Calculated properties

Crystal  Symmetry  System  Theory  Calculated Eg (direct) [eV]  observed
LaZnPO  P4/nmm, #129  ε_biax = +0.5% in the (100) plane  HSE06@PBE  1.468  unstrained LaZnPO (P4/nmm): band gap 1.5 eV (approximate)
tungsten(VI) oxide  P1, #1  -  HSE06@PBE  4.511  WO3 (P21/c): smallest direct gap 3.5 eV (direct optical gap, photoelectrochemical)
monoclinic wolframite scandium niobate  -  -  PBE+D2  3.622  optical gap 4.8 eV (from a fit with excitons, not a Tauc plot, at room temperature, by diffuse reflectance, on a powder)
ordered W0.75Mo0.25O3  Pmm2, #25  -  HSE06@PBE  1.978  -
antifluorite sodium oxide  -  +2.4% biaxial strain in (110), no Poisson relaxation  TASK  4.120  -
boron nitride  P-6m2, #187  ε_biax = -1% in the (0001) plane  GW (G₀W₀@PBEsol)  6.237  BN (hexagonal (layered), P63/mmc): smallest direct gap 6.42 eV (film, 300 K, photocurrent excitation spectroscopy)
TaNb2PO10  Pm, #6  -  MS2  1.901  -
Sc2PbSnO6  R3, #146  [1-100], [11-20] shear strain component = +6.75%  r2SCAN meta-GGA  2.740  -
HfSnO4  F-43m, #216  -  GW (G₀W₀@LDA)  6.313  -
orthorhombic tridymite (silica)  C222_1, #20  -  HSE06@PBE  7.293  SiO2 (P42/mnm): optical gap 8.75 eV (single crystal, 290 K, optical absorption threshold)
AlB5N6  R32  -  DFT-LDA  3.633  -
SnGeSb4Te8  -  2D form  HSE06@PBE  0.673  -
rock-salt NaBr  Fm-3m  -  PBE0  6.029  band gap 7.5 eV (NaCl structure)
MgCdSn2O6  R3, #146  [1-100] axis strained uniaxially by +2%  PBEsol+D3(BJ)  1.664  -
spinel cadmium indate  Fd-3m, #227  -  HSE06@PBE  2.568  -
Sr2ZrTiO6  Pmm2, #25  -  DFT (PBE)  2.907  -
arsenic selenide  -  2D form  PBE+D3  1.498  -
In2ScAlN4  Cm, #8  -  PBE0  2.839  -
gallium triiodide  -  2D form, at the lattice parameters of InI3  HSE06+D3(BJ)  2.445  -
Sn3Se4S2  -  2D form, +1% in-plane uniaxial strain perpendicular to the shortest lattice vector  DFT (PBEsol)  1.225  -
NaCl-type cesium bromide  -  ε_biax = -1.5% in the (001) plane  DFT (PBE)  4.325  unstrained CsBr (Pm-3m): band gap 7.3 eV
MoSSe  -  2D form  DFT (PBEsol)  1.685  -
stishovite-type beryllium fluoride  -  -  HSE06@PBE  11.12  -
Zn4InGaO7  P6_3/mmc, #194  -  HSE06 hybrid DFT  2.628  -
rocksalt cesium fluoride  -  -  rev-vdW-DF2  5.546  -
Ga6AsN5  P31m, #157  ε_biax = +0.8% in the (0001) plane  HSE06@PBE  1.731  -
ordered K1.5Li0.5O  Pn-3m, #224  P = 8 GPa  r2SCAN meta-GGA  2.498  -
Bi2Te3  R-3m  -  GW (G₀W₀@PBEsol)  0.462  smallest direct gap 0.18 eV
CsTlF3  Fm-3m, #225  +1.6% biaxial strain in (110), no Poisson relaxation  HSE06@PBE  4.013  -
1T-HfS2  P-3m1  -  GW (G₀W₀@PBEsol)  2.696  -
monoclinic sodium hydroxide  P2_1/m, #11  [100] axis strained uniaxially by -3%  PBE+D3(BJ)  2.948  -
HfZrO4  Pmmn  +3% uniaxial strain along [010], other dimensions held  DFT (PBEsol)  3.935  -